First-principles data

formula, space group, case, functional, remark, result, measured
YHBrI, P63mc, at 2 GPa, HSE06+D3, -, calculated minimum direct energy gap 4.233 eV, -
HInS2, R3m, -, rSCAN, -, calculated minimum direct energy gap 2.626 eV, -
CuGa3As2Se2, P-4m2, P = 3 GPa, SCAN0, -, calculated minimum direct energy gap 2.076 eV, -
anatase (TiO2), -, +2% equibiaxial strain in (100), vdW-DF2, -, calculated minimum direct energy gap 2.397 eV, "unstrained TiO2 (anatase, I41/amd): smallest direct gap 3.5 eV"
MgCdZn2Te4, R3m, -, GGA-PBEsol, -, calculated minimum direct energy gap 0.892 eV, -
YAgSn2S4, P2/m, "ε = +2% along [001], all other strain components zero", HSE, -, calculated minimum direct energy gap 1.430 eV, -
Sr4Sb2O, I4mm, -, LC-ωPBE, -, calculated minimum direct energy gap 5.982 eV, -
Zn2SSe, R3m, -1% equibiaxial strain in (0001), HSE, -, calculated minimum direct energy gap 2.642 eV, -
Sr2HgP2, I4/mmm, -, r2SCAN0, -, calculated minimum direct energy gap 2.583 eV, -
dehydroxylated pyrophyllite (Al2Si4O11), -, +1.5% [010] uniaxial strain, SG4, -, calculated minimum direct energy gap 4.401 eV, -
CsYTeSe, R3m, at the lattice parameters of CsAcTeSe, HSEsol, -, calculated minimum direct energy gap 2.744 eV, -
FrBr2, C2/m, -, B1WC, -, calculated minimum direct energy gap 3.112 eV, -
Hf2PtS4Se2, P3m1, -, DD-PBE0, -, calculated minimum direct energy gap 1.770 eV, -
Ga3AlBAs5, R3m, at the lattice parameters of Ga3AlBP5, HSE, -, calculated minimum direct energy gap 1.086 eV, -
CaCd2O3, P-3m1, -, N12-SX, -, calculated minimum direct energy gap 2.292 eV, -
Ag2SiS3, Cmc21, -, PBEsol+D3, -, calculated minimum direct energy gap 1.507 eV, -
HfNb2O7, Pa-3, P = 6 GPa, TPSSh, -, calculated minimum direct energy gap 5.264 eV, -
Li2ClBr, P-4m2, -, HSE, -, calculated minimum direct energy gap 6.316 eV, -
Ca2AuP, Fm-3m, -, HSE, -, calculated minimum direct energy gap 0.652 eV, -
Pb3CdS2Se2, R3m, -, SCAN+rVV10, -, calculated minimum direct energy gap 0.770 eV, -
BaSr2ZnSi2O8, P-3m1, -, PBEsol+U+SOC, -, calculated minimum direct energy gap 4.581 eV, -
CuBiW2O8, P1, -, HSEsol, -, calculated minimum direct energy gap 2.565 eV, "smallest direct gap 1.95 eV (powder, optical absorption)"
Sr2SeH2, I4/mmm, +4.5% shear strain between [110] and [001], GGA-PBEsol, -, calculated minimum direct energy gap 2.228 eV, -
Hg2Zn2S3Se, R3m, -, vdW-DF3-opt2, doubtful: the gap is so narrow that the bands may be crossed or inverted, calculated minimum direct energy gap 0.034 eV, -
2H-YCuO2, P63/mmc, +0.5% equibiaxial strain in (0001), r²SCAN, -, calculated minimum direct energy gap 3.008 eV, -
K2CaCl4, C2/m, -1% equibiaxial strain in (010), HSEsol, -, calculated minimum direct energy gap 6.354 eV, -
K2GeMoN4, I-4, -, SOGGA, -, calculated minimum direct energy gap 2.476 eV, -
Al2Se3, Cc, -, HSE, -, calculated minimum direct energy gap 2.925 eV, band gap 3.1 eV
double perovskite NaLa2TaO6, -, +1.5% shear deformation between [010] and [100], HSE, -, calculated minimum direct energy gap 5.905 eV; E(ε) − E(0) 0.536 meV/atom; shear stress 0.824 GPa, -
MgZnS2, R3m, -1.5% equibiaxial strain in (0001), DSH, -, calculated minimum direct energy gap 4.448 eV, -
Li2SiS3, Cmc21, P = 2 GPa, DSH, -, calculated minimum direct energy gap 5.297 eV, -
La2Br4ICl, Amm2, +3.6% shear strain between [010] and [100], HSE, -, calculated minimum direct energy gap 3.419 eV, -